Simulation summary

* BeTe [F-43m]: GGA-PBEsol volume 22.1 Å³ per atom
* B11 ZrAg [P4/nmm]: PET-OMAD-S (machine-learned potential) elastic constant C44 72.86 GPa, Poisson's ratio (Hill average) 0.320, longitudinal speed of sound in a polycrystal 4.464 km/s, transverse speed of sound in a polycrystal 2.298 km/s, elastic Debye temperature 285.3 K
* ordered KMg<sub>0.5</sub>Zn<sub>0.5</sub>F<sub>3</sub> [No. 225]: DFT-LDA static permittivity 7.7
* niobium carbide [No. 221]: r²SCAN density of states within about 0.2 eV of the Fermi level 1.010 states/eV per atom
* ordered K<sub>0.25</sub>Li<sub>0.75</sub>I [No. 221]: GGA-PBE hole mass (harmonic mean over directions) 0.799 m_e, shear modulus (Hill average) 8.86 GPa, Young's modulus (Hill average) 22.36 GPa, highest zone-centre vibration of the computed cell 182.6 cm⁻¹, Poisson's ratio (Hill average) 0.262, longitudinal speed of sound in a polycrystal 2.788 km/s
* rock salt zirconium nitride [No. 225], at 10 GPa: GGA-PBEsol volume 11.4 Å³ per atom [lab value: ZrN (Fm-3m) at ambient pressure: volume = 11.99 Å³/atom (diffraction)]
* yttrium monoselenide [No. 225], on the lattice of YS: GGA-PBE (remark: without LO-TO splitting) top optical phonon 254 cm⁻¹
* hexagonal WC [P-6m2]: r²SCAN resistivity from phonons at 300 K (in the basal plane) 12.92 μΩ cm, resistivity from phonons at 300 K (along c) 12.65 μΩ cm, electron-phonon coupling constant λ 0.159, electrons' mean free path at 300 K 25.11 nm [lab value: resistivity = 19.2 μΩ cm (printed as conductivity)]
* CaC2 [I4/mmm], at 15 GPa: GGA-PBE mean electron mass 0.39 electron masses
* TiMo<sub>3</sub> [No. 123]: GGA-PBE volume 15.7 Å³ per atom
* rock-salt SrO [Fm-3m], -2% biaxial strain in the (001) plane: GGA-PBEsol energy relative to the unstrained cell 9.680 meV/atom, mean in-plane stress, positive in tension -4.776 GPa
* zinc blende ZnSe, +2% uniaxial strain along [111]: GGA-PBEsol lattice constant a 5.650 Å, density 5.317 g/cm³, mean distance to the nearest neighbour 2.443 Å, shortest distance from Se to its first shell of neighbours 2.443 Å, longest distance from Se to its first shell of neighbours 2.459 Å, mean transverse strain -0.468 % [lab value: unstrained ZnSe (cubic, F-43m): a = 5.67 Å; unstrained ZnSe (zincblende, F-43m): density = 5.27 g/cm³]
* TiIn<sub>2</sub> [No. 123]: GGA-PBEsol energy of formation -0.08 eV per atom
* TaVGe [P3m1]: GGA-PBEsol density of states within about 0.2 eV of the Fermi level 0.680 states/eV per atom, mean Fermi velocity 3.122 10⁵ m/s, Drude plasma energy (mean over directions) 3.590 eV, Drude plasma energy (in the basal plane) 3.623 eV, resistivity times mean free path, ρλ (mean over directions) 14.27 10⁻¹⁶ Ω m², resistivity times mean free path, ρλ (in the basal plane) 13.66 10⁻¹⁶ Ω m²
* VMoN<sub>2</sub> [No. 44]: r²SCAN density of states within about 0.2 eV of the Fermi level 0.477 states/eV per atom, mean Fermi velocity 4.040 10⁵ m/s, shear modulus (Hill average) 239.0 GPa, Young's modulus (Hill average) 588.5 GPa, Poisson's ratio (Hill average) 0.231, longitudinal speed of sound in a polycrystal 9.357 km/s
* InB<sub>3</sub>N<sub>4</sub> [No. 215]: GGA-PBE (remark: doubtful) hole mass (harmonic mean over directions) 0.968 m_e
* L12 YPt3 [Pm-3m]: optB88-vdW energy of formation -1.06 eV per atom [lab value: formation enthalpy = -0.9007 eV/atom (direct synthesis calorimetry)]
* ordered Hf<sub>0.5</sub>Zr<sub>0.5</sub>C [No. 166]: GGA-PBEsol resistivity from phonons at 300 K (in the basal plane) 15.41 μΩ cm, resistivity from phonons at 300 K (along c) 15.14 μΩ cm, electron-phonon coupling constant λ 0.176, electrons' mean free path at 300 K 22.55 nm
* rock salt sodium iodide, at 1.5 GPa: GW (G₀W₀@PBE) calculated band gap 5.83 eV [lab value: NaI (Fm-3m) at ambient pressure: band gap = 5.8 eV]
* carbon [No. 227], at 6 GPa: r²SCAN volume 5.6 Å³ per atom [lab value: C (Fd-3m) at ambient pressure: volume = 5.67 Å³/atom (diffraction)]
* Ca<sub>2</sub>PI [No. 166]: SCAN calculated band gap 1.90 eV
* bcc niobium: GGA-PBEsol density of states within about 0.2 eV of the Fermi level 1.520 states/eV per atom, mean Fermi velocity 5.638 10⁵ m/s
* B<sub>2</sub>PN [No. 8]: GGA-PBE (remark: doubtful) mean electron mass 0.43 electron masses
* fluorite-type tin dioxide [No. 225]: GGA-PBEsol energy of formation -1.53 eV per atom [lab value: SnO2 (P42/mnm): formation enthalpy = -577.6 kJ/mol (298 K)]